Calculated properties

Experiment gives Fe3O4 (Fd-3m) a saturation moment per atom of 0.5804 μB (5 K).
Task: estimate the r²SCAN result for magnetite (Fe3O4) in Fd-3m.
Answer: net moment 0.6 μB/atom